Q: What does DFT (r2SCAN) give for Zn5In2S8 (#119) (-0.8% uniaxial deformation along [110])?
A: The electron effective mass is 0.20 m0.

Task: estimate the DFT-PBEsol result for Rb2PuO2Cl4 (#12).
Answer: unit-cell parameter a 11.41 Å, lattice parameter b 7.437 Å, unit-cell edge length c 5.592 Å, theoretical density 4.153 g cm⁻³, mean nearest-neighbour (NN) spacing 2.502 Å and β (conventional cell) 97.02 °
As measured, it has a = 11.383, b = 7.534, c = 5.503 Å (100 K, X-ray diffraction, on the paper's own axes).

Q: What does r²SCAN+rVV10 give for RhCo3 (P-6m2) (-0.5% uniaxial strain along [0001])?
A: The net magnetization is 1.49 Bohr magnetons per atom.

Task: estimate the DFT (LDA) result for gallium niobate (GaNbO4) (#12) (+1.5% uniaxial deformation along [100]).
Answer: electron effective mass 1.81 m0

Q: What does DFT-PBEsol give for PdNi3 (#12) (moments aligned ferromagnetically)?
A: The net magnetization is 0.57 Bohr magnetons per atom.
As measured, Ni0.75Pd0.25 (alloy, Fm-3m) has a saturation moment per atom of 0.59 μB.

Task: estimate the DFT-PBEsol result for Rh5Co (#164) (+0.5% equibiaxial strain in (0001)).
Answer: (0001) out-of-plane strain -0.256 %

Task: estimate the vdW-DF-C09 result for SnZn4Se5 (#139) (pressure: 15 GPa).
Answer: calculated Eg 0.00 eV

Q: What does vdW-DF2 give for In2Al3Ga3P6Sb2 (#8) (remark: doubtful: it includes the strain energy of another functional's geometry)?
A: The ΔHf is -0.32 eV/atom.

Task: estimate the MACE-MPA-0 (machine-learned potential) result for Ni4AuIn (#12).
Answer: lowest Γ-point phonon frequency excluding acoustic modes (imaginary reported as negative) 82.77 cm⁻¹

Q: What does revPBE0 give for Ir4Sb4TeS3 (R3)?
A: The threshold energy for strong absorption (10 per micrometer) is 2.900 eV, the R at 589 nm is 34.75 %, the optical constant n at 589 nm is 3.872, the absorption index k at 589 nm is 0.000, the optical constant n at 193 nm is 2.466 and the absorption index k at 193 nm is 2.836.

Task: estimate the MACE-MPA-0 (machine-learned potential) result for CaTiGe2O7 (#5).
Answer: volume per atom 12.8 Å^3/atom

Task: estimate the DFT (LDA) result for FeCoAl2 (#123) (ordered P4/mmm structure with 67% unlike-atom pairs).
Answer: volume per atom 11.0 Å^3/atom

Q: What does evGW0@r²SCAN give for aluminium sulfide (Al2S3) (#109) (in the unit cell of Al2Se3)?
A: The calculated minimum direct band gap is 5.208 eV.
Experiment gives unstrained Al2S3 (α, P61) a band gap of 4.1 eV (300 K).

Q: What does PBEsol+D3(BJ) give for NICl6 (#113)?
A: The calculated Eg is 1.75 eV.

Q: What does PBEsol+SOC give for HfV (#221) (↑↑↓↓)?
A: The net magnetization is 0.00 Bohr magnetons per atom.

Task: estimate the SevenNet-l3i5 (machine-learned potential) result for Ta2CrMn (#225).
Answer: bulk elastic modulus 259 GPa